First-principles data

Task: estimate the HSEsol result for a neutral Cd-on-Hg antisite (Cd_Hg) (site 2 of 3) in trigonal ZnHg₃Cd₂Te₆ [P3m1] (36 atoms per supercell).
Answer: calculated HOMO-LUMO gap 0.455 eV

Q: What does AM05 give for monoclinic Nb₃TaN₄ [C2] (remark: doubtful)?
A: The directionally averaged hole effective mass (harmonic mean) is 0.823 m0.

Task: estimate the PET-OMat-S (machine-learned potential) result for a neutral Nb monovacancy (V_Nb) in rhombohedral NbTaLi₂O₆ [R3] (40-atom cell, chemical potentials of the pure elements).
Answer: E_f 16.42 eV

Task: estimate the LDA result for a neutral H interstitial defect (Hᵢ) in monoclinic NbAlPb₂O₆ [Pm] (30 atoms per supercell).
Answer: calculated largest spacing between adjacent energy levels near the Fermi level 1.271 eV and calculated HOMO-LUMO gap 0.000 eV

Task: estimate the PBE+D3(BJ) result for a sheet of ZrSeTe [P3m1] (3 layers).
Answer: average nearest-neighbor distance ⟨dNN⟩ 2.747 Å, thickness d from the bottommost to the topmost atom 16.12 Å and mean spacing of neighbouring layers 6.347 Å

Q: What does PBEsol give for monoclinic Ti₅ZrN₆ [C2/m] (remark: without LO-TO splitting)?
A: The highest optical phonon frequency at Γ is 631 cm^-1.

Task: estimate the PBE result for a (010)-oriented surface of orthorhombic MoW₂Ta [Cmm2] (thickness t = 11.3 Å).
Answer: average DOS within approximately ±0.2 eV of the Fermi level 0.670 states/eV per atom

Task: estimate the r²SCAN+D3(BJ)+SOC result for rhombohedral Ba₂N [R3̄m] (remark: doubtful: it includes the strain energy of another functional's geometry).
Answer: ΔEf -0.63 eV/atom

Task: estimate the PBE result for a neutral Al monovacancy (V_Al) (site 1 of 3) in monoclinic Al₃In₂As₄Sb [Cm] (30 atoms per supercell).
Answer: mean outward NN displacement Δr around the defect -0.112 Å and maximum displacement of a host atom from its unrelaxed position 0.589 Å

Task: estimate the WC result for a neutral Pd monovacancy (V_Pd) in tetragonal PdK₂Cl₄ [P4/mmm] (28 atoms per supercell).
Answer: calculated largest spacing between adjacent energy levels near the Fermi level 2.977 eV and calculated HOMO-LUMO gap 0.000 eV
As measured, undoped PdK2Cl4 (P4/mmm) has an optical gap of 1.83 eV (single crystal, 8 K, optical absorption).

Task: estimate the PBE+D3(BJ) result for a nanosheet of monoclinic PtSnS₂Se₂ [Pm] (1-layer-thick film).
Answer: calculated minimum vertical band gap 1.382 eV

Q: What does PBE give for a (010)-oriented surface of monoclinic Ga₆PAs₅ [Cm] (thickness t = 12.1 Å)?
A: The average nearest-neighbor distance ⟨dNN⟩ is 2.435 Å, the film thickness measured between the outermost atomic centers is 10.61 Å and the shortest interatomic distance is 2.369 Å.

Q: What does r²SCAN give for Sn substituting for Si in SrAg2Si2 [I4/mmm] (1 in 10) (remark: doubtful: it includes the strain energy of another functional's geometry)?
A: The substitutional energy is 0.01 eV.

Q: What does PBEsol give for a (101̄0)-oriented surface of yuanjiangite (SnAu) (thickness t = 15.0 Å)?
A: The vacuum work function is 4.26 eV.

Q: What does MACE-MPA-0+D3(BJ) (machine-learned potential) give for monoclinic SnHfO₄ [P2/c]?
A: The cell volume per atom is 13.9 Å³/atom.

Task: estimate the PET-MAD-S 1.6 (machine-learned potential) result for a (110)-oriented surface of rock-salt CaTe (thickness t = 11.1 Å).
Answer: γ_surf 0.71 J/m^2

Task: estimate the HSE06@PBE result for a sheet of HfZrSe4 [C2/m] (2 layers).
Answer: EA 4.78 eV

Task: estimate the PBEsol result for tetragonal Pb₅S₂Se₂Te [I4mm].
Answer: cell volume per atom 28.4 Å³/atom

Q: What does PBE give for a nanosheet of rhombohedral Sb₂S₃ [R3̄m] (N = 3 layers)?
A: The ionization potential is 5.52 eV.

Task: estimate the PBEsol result for the (10-10) surface of AuCuSn2 [P-3m1] (3.7 Å film) (remark: doubtful: it includes the strain energy of another functional's geometry).
Answer: γ_surf 0.78 J/m^2

Q: What does PBEsol give for MgTiNi2Bi2 [R3m]?
A: The bulk modulus K is 97 GPa.

Q: What does r²SCAN give for the (010) surface of Mg3Se2S [Cmc21] (10.8 Å film) (remark: doubtful: it includes the strain energy of another functional's geometry)?
A: The γ_surf is 0.55 J/m^2.

Q: What does PBE+D3(BJ) give for monoclinic SnZrSe₄ [P2/m]?
A: The mean spacing of neighbouring layers is 5.972 Å.

Q: What does HSE06 give for a nanosheet of W₂MoS₆?
A: The ionization potential is 6.26 eV.